Computed values

At the r²SCAN+rVV10 level, PdPt2P6 in No. 61 shows an E_f of -0.68 eV atom⁻¹. At the r²SCAN+rVV10 level, SiC9 in No. 58 shows a difference in reflectivity between polarization directions at a wavelength of 1064 nm of 62 points. According to Boltzmann equation in r²SCAN, zircon-type hafnium(IV) silicate (temperature: 300) has a BTE-calculated mean phonon thermal conductivity κ_ph at room temperature using the r²SCAN functional of 20.27 W/(m·K), a r2SCAN BTE phonon thermal conductivity κ_ph in the direction of poorest heat conduction at room temperature of 19.29 W/(m·K), an anisotropy factor κ_lat(max)/κ_lat(min) at room temperature from the BTE with the r2SCAN meta-GGA of 1.15, a mean relative spectral width of the phonon modes at room temperature from Boltzmann transport theory at the r²SCAN level of 1.00 % and a relative coherence contribution to the lattice thermal conductivity at room temperature (BTE, r2SCAN) of 1.60 %. Measurements on it find a thermal conductivity of 11 W/(m K) (polycrystal, 295 K). According to r²SCAN+rVV10, the (01-13) surface of Y2NbC2 in P-3m1 has an electron work function of 2.97 eV. According to DFT (r2SCAN), TiNbAlB6 in No. 187 has a r2SCAN resistivity of a square wire of width 8 nm at room temperature of 26.4 μΩ·cm. At the r²SCAN+rVV10 level, PbAs2Te4 in No. 15 shows an E_f of -0.11 eV atom⁻¹. According to DFT (r2SCAN), Cs2CuVTe3S in No. 57 has a magnetization M of 0.00 μB/atom. At the r²SCAN+rVV10 level, CaCo2O4 in No. 11 shows a cell volume per atom of 10.6 Å3/atom. According to DFT (r2SCAN), Ag6SF2 in No. 163 (non-spin-polarized) has an E_f of -0.57 eV atom⁻¹. At the DFT (r2SCAN) level, CaDy3Ni6P6O2 in No. 51 shows an E_f of -1.43 eV atom⁻¹. According to DFT (r2SCAN), Sc2TaB6(11-21) surface in No. 191 has an electron work function of 4.07 eV. At the r²SCAN+U level, NaCu3Ti2O6 in No. 12 shows a calculated band gap of 1.94 eV. According to r²SCAN+D4, TiNb2 in No. 164 has an E_f of 0.01 eV atom⁻¹. At the DFT-PBEsol level, Ni5CoS4(4 0 -1) surface in No. 5 (non-spin-polarized) shows an E_surf of 1.01 J m-2. At the DFT (r2SCAN) level, NaHg8 in No. 139 shows a calculated band gap of 0.00 eV. According to r²SCAN+rVV10, the (211) surface of LiHgAsS4 in I-4 has an E_surf of 0.41 J m-2. According to r²SCAN+rVV10, AgTe3(10-14) surface in No. 166 has an E_surf of 0.29 J m-2. At the HSE06 with spin-orbit coupling level, Pb(CN)I in No. 156 shows a HSE06 linear spin-splitting constant α_CBM of 0.72 eV Å, a HSE06 overall share of conduction-band-edge spins along a single axis of 50 %, a direct–fundamental bandgap difference ΔE_g in HSE06 with SOC of 0.01 eV, an overall proportion of VBM spin polarization along one axis from HSE06 of 50 %, a ΔE_valley (VBM, HSE06) of 0.000 meV and a Rashba contribution to the spin texture at the conduction band edge (HSE06) of 100 %. At the Boltzmann equation in PET-MAD, on a structure that the potential relaxed and DFT didn't level, lithium borocarbide in No. 187 (temperature: 300) shows a proportion of lattice thermal conductivity due to interband phonon tunnelling at room temperature (Boltzmann transport, machine-learned interatomic potential) of 0.27 %, a fraction of the scattering of heat-carrying phonons arising from four-phonon (4ph) processes at room temperature in a Boltzmann transport calculation with a machine learning interatomic potential (MLIP) of 10.8 %, a thermal-conductivity-weighted median phonon mean free path at room temperature from the BTE with a machine-learning interatomic potential of 37.9 nm, a κ_ph(300 K) along a from Boltzmann transport with a machine-learned force field of 105.64 W/(m·K), a MLIP-based phonon thermal conductivity in the b direction at room temperature from Boltzmann transport theory of 105.64 W/(m·K) and a MLIP-based BTE lattice thermal conductivity along c at room temperature of 22.30 W/(m·K). According to hybrid DFT (HSE06), scandium carbodiimide in No. 167 has a calculated E_g^dir of 4.69 eV. According to r²SCAN+rVV10, Ga4SbAs3(3 3 1) surface in No. 215 has an E_surf of 0.92 J m-2. At the DFT (r2SCAN) level, Ag3In2AlO6 in No. 12 shows an E_f of -1.53 eV atom⁻¹. According to DFT (r2SCAN), Na5C4S2(0 0 1) surface in No. 71 has an E_surf of 0.20 J m-2. According to DFT (r2SCAN), magnesium orthovanadate in No. 166 has a magnetization M of 0.00 μB/atom.